Simulation summary

Formula & Space group & Case & Method & Remark & Result & lab value \\
\hline
PdAuSn8 & C222 & -2.25% biaxial strain in the (001) plane, other dimensions held & r²SCAN & - & average DOS within approximately ±0.2 eV of the Fermi level 0.334 states/eV per atom; average in-plane stress (σxx + σyy)/2 (tensile > 0) -3.874 GPa & - \\
diamond-cubic Ge & Fd-3m & - & LDA & - & calculated band gap 0.29 eV & - \\
Co2Pd & C2/m & - & PBE & - & avg. NN distance at the Pd site (12 neighbors) 2.631 Å & - \\
HfZr2WC4 & Cm & - & PET-OMAD-S (machine-learned potential) & without LO-TO splitting & maximum zone-center phonon frequency (no LO-TO splitting) 685 cm-1 & - \\
AlCd2Mn & Fm-3m & - & PBEsol & doubtful & ⟨dNN⟩ 2.824 Å; a-axis lattice constant 6.521 Å; avg. NN distance at the Cd site (8 neighbors) 2.824 Å & - \\
Ta3CrV2C6 & C2/m & - & PET-OMat-S (machine-learned potential) & - & minimum optical phonon frequency ω_min at the Γ point (imaginary modes negative) 99.07 cm-1 & - \\
ScLuSi2O7 & C2 & biaxial ε∥ = +3%, (001) plane & PBEsol & - & a-axis lattice constant 6.793 Å; b-axis length 8.875 Å; c 4.571 Å; mass density 4.801 g/cc; ⟨dNN⟩ 1.734 Å; shortest bond length from Si to its first coordination sphere 1.641 Å & - \\
Ag & R-3m & ε_[1-100] = -1.5%, uniaxial & LDA & doubtful & E_strained − E_unstrained 1.491 meV per atom & - \\
ZrHfO4 & Pmmn & ε_[100] = +0.5%, uniaxial & LDA & - & E_strained − E_unstrained 0.187 meV per atom; uniaxial normal stress (compression negative) 1.307 GPa & - \\
orthorhombic MgSiN2 & Pna21 & +1.2% shear strain between [001] and [010] & PBEsol & - & me* 0.35 m_0 & - \\
SnBaO2 & P4mm & - & GW (G0W0 from PBE) & - & calculated band gap 1.46 eV & - \\
Pt4SSe4Te3 & P3m1 & +1.5% biaxial strain in the (0001) plane & PBE+D3(BJ) & - & calculated band gap 0.00 eV & - \\
ZnCdSSe & P3m1 & ε_[0001] = -1.6%, uniaxial & Stillinger-Weber (force field) & without LO-TO splitting & maximum zone-center phonon frequency (no LO-TO splitting) 426 cm-1 & - \\
Mg2GeSiO6 & R3 & - & r²SCAN & - & mass density 4.423 g/cc; ⟨dNN⟩ 1.848 Å; a-axis lattice constant 4.843 Å; c 13.60 Å; avg. NN distance at the Ge site (6 neighbors) 1.901 Å & - \\
TaCo3 & R-3m & +4.5% uniaxial strain along [0001] & EAM (force field) & - & average volume per atom 12.5 Å³/atom & unstrained TaCo3 (R-3m): volume 12.21 Å³/atom (diffraction) \\
In & Pm-3m & - & PET-OMat-S (machine-learned potential) & - & average volume per atom 30.3 Å³/atom & In (I4/mmm): volume 25.49 Å³/atom (diffraction) \\